ferroelectric orthorhombic hafnium dioxide (+0.8% biaxial strain in the (010) plane) was studied in WC, where its volume per atom equals 11 Å^3/atom. In experiments on unstrained HfO2 (P21/c), the volume is 11.53 Å³/atom (diffraction).
Within LDA, AgIn (P-6m2) (-2% uniaxial strain along [11-20]) is found to have a volume per atom of 19 Å^3/atom.
CdZnO2 (Pmn21) was studied in PBE, where its volume per atom equals 14 Å^3/atom.
SnMoS4 (Imma) (at 1 GPa) was studied in WC, where its volume per atom equals 22 Å^3/atom.